Calculated properties

We ran r²SCAN+rVV10 on orthorhombic Ti₅B₆ in Cmmm (spin-restricted) and found that its computed band gap is 0.0 eV.
When rhombohedral NiSc₈Al₇F₄₈ in R3̄ is calculated with hybrid DFT (HSE06), the computed band gap is 3.8 eV.
When tetragonal ordered ZnGe₀.₅Si₀.₅P₂ in I4̄ is calculated with hybrid DFT (HSE06), the computed band gap is 1.9 eV.
We ran r²SCAN+rVV10 on tetragonal Bi₂OSe₂ in P4/nmm and found that its computed band gap is 1.0 eV.
When triclinic ordered Hf₀.₂₅Zr₀.₇₅O₂ in P1̄ is calculated with hybrid DFT (HSE06), the computed band gap is 5.3 eV.
We ran hybrid DFT (HSE06) on TiW2O8 in P-3m1 and found that its computed band gap is 3.9 eV.
We ran hybrid DFT (HSE06) on orthorhombic Cs₂Hg₃Se₄ in Ibam and found that its computed band gap is 2.3 eV. Experimentally, Cs2Hg3Se4 (Ibam) has a band gap of 2.1 eV.
When rhombohedral SrSc₁₇B₃₆ in R3̄m is calculated with DFT (r2SCAN), the computed band gap is 0.0 eV.
We ran DFT (r2SCAN) on tetragonal Ta₃Pd₂ in I4/mmm and found that its computed band gap is 0.0 eV.
When triclinic Mg₁₇GaAl₁₁H in P1 (spin-restricted) is calculated with DFT (r2SCAN), the computed band gap is 0.0 eV.
When orthorhombic Y₃SbO₇ in Cmcm (start: r²SCAN) is calculated with GW (G0W0 from r²SCAN), the computed band gap is 5.5 eV.
We ran hybrid DFT (HSE06) on orthorhombic RbSr₂BiO₅ in Pnma and found that its computed band gap is 2.7 eV.
We ran r²SCAN+rVV10 on rhombohedral SnSb₂Te₄ in R3̄m and found that its computed band gap is 0.4 eV.
We ran DFT (r2SCAN) on Sr4Sn11MoO16 in P1 and found that its computed band gap is 1.0 eV.
When alpha-Rh₂O₃ is calculated with hybrid DFT (HSE06), the computed band gap is 2.5 eV. Experiment gives it a band gap of 1.4 eV (I).
We ran hybrid DFT (HSE06) on triclinic TiGe₄O₁₀ in P1̄ and found that its computed band gap is 3.8 eV.
We ran vdW-DF-cx on NaTlO2 in R-3m and found that its computed band gap is 0.7 eV.
When orthorhombic AgCrHfS₄ in Imma is calculated with DFT (r2SCAN), the computed band gap is 1.1 eV.
When columbite-type MgV2O6 in Pbcn is calculated with hybrid DFT (HSE06), the computed band gap is 3.6 eV.
We ran GW (G0W0 from r²SCAN) on Bi2GeTe4 in R-3m (start: r²SCAN) and found that its computed band gap is 0.7 eV. Experiment gives it a band gap of 0.19 eV (trigonal).
When monoclinic Al₂Te₅ in C2/m is calculated with G0W0 with spin-orbit coupling, the computed band gap is 1.5 eV.
We ran hybrid DFT (HSE06) on tetragonal Ca₂AlO₃Cl in P4/nmm and found that its computed band gap is 5.7 eV.
When La3Mg4Sn4 in Immm is calculated with DFT-PBEsol, the computed band gap is 0.0 eV.
When Cd2In2Se5 in R3m is calculated with hybrid DFT (HSE06), the computed band gap is 0.0 eV.
We ran hybrid DFT (HSE06) on Zn2SiO4 in I-42d and found that its computed band gap is 4.7 eV. When Zn2SiO4 (willemite, R-3) is measured, the band gap is 5.4 eV.
When orthorhombic Ba₂CdAs₂ in Cmc2₁ is calculated with DD-RSH-CAM with spin-orbit coupling, the computed band gap is 1.1 eV.
When spinel CoRh₂S₄ is calculated with hybrid DFT (HSE06), the computed band gap is 1.4 eV.
We ran hybrid DFT (HSE06) on monoclinic Ca₃V₂O₈ in C2/m and found that its computed band gap is 5.2 eV. Experiment gives Ca3V2O8 (R3c) an optical gap of 3.55 eV (powder, UV-vis diffuse reflectance onset).
We ran DFT (r2SCAN) on KY2CuS4 in Cmcm and found that its computed band gap is 1.2 eV.
When rhombohedral Sc₃AlO₆ in R3̄ is calculated with r²SCANh, the computed band gap is 6.0 eV.
We ran hybrid DFT (HSE06) on trigonal ordered Ba₀.₅Sr₀.₅Nb₂N₄ in P3̄1m and found that its computed band gap is 3.2 eV.
We ran hybrid DFT (HSE06) on monoclinic PbSi₇N₁₀ in Pc and found that its computed band gap is 3.9 eV.